Calculated properties

With r²SCAN, we obtain for HgNiCa2 [Fm-3m] a calculated band gap Eg of 0.00 eV.

In the lab, BaSe3 (P-421m) shows a band gap of 1.6 eV (powder, optical absorption edge). With DD-r2SCANH with spin-orbit coupling, we obtain for BaSe3 (barium triselenide) [P-421m] a calculated band gap Eg of 2.07 eV.

With r2SCAN+rVV10, we obtain for AgLiBr2 [Pmc21] a calculated band gap Eg of 2.81 eV.

Calculations on SbOBr (antimony oxybromide) [Ama2] with HSE yield a calculated band gap Eg of 2.82 eV.

Calculations on ScTlSe2 [P-3m1] with HSE yield a calculated band gap Eg of 0.35 eV.

With r2SCAN+rVV10, we obtain for Ga2GeTe [I-42d] a calculated band gap Eg of 0.75 eV.

As measured, V2O5 (orthorhombic layered (Pmmn)) has an optical gap of 2.3 eV (single crystal, 300 K, transmission EELS). With PBE0, we obtain for V2O5 (vanadium pentoxide) [P4/n] a calculated band gap Eg of 3.17 eV.

Calculations on shandite-type In2Ni3Se2 with HSE yield a calculated band gap Eg of 0.00 eV.

With r²SCAN, we obtain for CsSbAsF7 [P-1] a calculated band gap Eg of 5.10 eV.

Calculations on Pb2OF2 [P42/mcm] with HSE yield a calculated band gap Eg of 3.76 eV.

Calculations on SrGeN2 [I-42d] with HSE yield a calculated band gap Eg of 3.91 eV.

With G0W0 with spin-orbit coupling, we obtain for BaHg2O2 [C2/m] a calculated band gap Eg of 3.03 eV.

With HSE, we obtain for LiZr3O5N [P3m1] a calculated band gap Eg of 4.27 eV.

With HSE, we obtain for Rb4ZnSbCl3 [Pmn21] a calculated band gap Eg of 1.16 eV.

With DD-r2SCANH with spin-orbit coupling, we obtain for hexagonal YGaO3 [P63cm] a calculated band gap Eg of 5.88 eV.

With HSE, we obtain for I2O5 (iodine pentoxide) [C2] a calculated band gap Eg of 4.20 eV.

As measured, ThC2 (C2/c) has a band gap of 0 eV (metallic, no gap). With vdW-DF3-opt2, we obtain for α-thorium dicarbide [C2/c] a calculated band gap Eg of 0.00 eV.

Experiment gives SbSI (Pnma) a band gap of 1.88 eV. Calculations on paraelectric antimony sulfoiodide with HSE yield a calculated band gap Eg of 2.30 eV.

With r²SCAN, we obtain for AuMg2Li [F-43m] a calculated band gap Eg of 0.00 eV.

With HSE, we obtain for MgNaAs [P4/nmm] a calculated band gap Eg of 1.83 eV.

Calculations on AlSCl [P21/c] with DD-r2SCANH yield a calculated band gap Eg of 7.07 eV.

With r²SCAN, we obtain for MoMg2SrN4 [I-42m] a calculated band gap Eg of 2.65 eV.

With HSE, we obtain for cristobalite-type boron phosphate [I-4] a calculated band gap Eg of 9.52 eV.

Calculations on TaHfN3 [Pmm2] with r²SCAN yield a calculated band gap Eg of 0.00 eV.